formula & space group & case & experiment & functional & remark & result \\
\hline
Ni-Pd-Pt-Pb compound Ni$_{3}$PdPt$_{4}$Pb$_{4}$ & I4mm, #107 & -1.5% equibiaxial strain in (100) & - & PBEsol & - & density of states N(E) averaged over approximately E$_{F}$ ± 0.4 eV 0.735 states/eV per atom; strain energy 2.783 meV/atom; mean in-plane stress σ$_{∥}$ (positive = tensile) -1.696 GPa \\
Sn2S2TeSe & Pmc21 & - & - & vdW-DF-C09 & - & density of states N(E) averaged over approximately E$_{F}$ ± 0.4 eV 0.167 states/eV per atom \\
rhombohedral BTO & R3m, #160 & - & volume = 12.83 Å³/atom (diffraction) & LAK & - & average volume per atom 13 A^3/atom \\
Rh-Cu-Ni-Al compound Rh$_{6}$CuNiAl$_{4}$ & I4/mmm, #139 & -1.2% equibiaxial strain in (001) & - & PET-OMat-S (machine-learned potential) & - & average volume per atom 13 A^3/atom \\
Cd-Nb-Au compound Cd$_{3}$NbAu$_{4}$ & P4/mmm, #123 & - & - & PBEsol & - & density of states N(E) averaged over approximately E$_{F}$ ± 0.2 eV 0.420 states/eV per atom; Voigt–Reuss–Hill shear modulus 31.14 GPa; modulus of elasticity (Hill average) 86.66 GPa; C11 158.5 GPa; C12 119.7 GPa; C13 121.7 GPa \\
COTe & R3m, #160 & ε_[11-20] = +1%, uniaxial & - & optB88-vdW & doubtful & hole effective mass (harmonic mean over directions) 1.496 m_0 \\
copper niobium antimonide (CuNb$_{2}$Sb$_{3}$) & P-4m2, #115 & - & - & SOGGA & - & average volume per atom 19 A^3/atom \\
BaHfAsPO8 & Cm & +0.8% biaxial strain in the (100) plane & - & PET-OMat-S (machine-learned potential) & - & strain energy 0.853 meV/atom; mean in-plane stress σ$_{∥}$ (positive = tensile) 1.075 GPa \\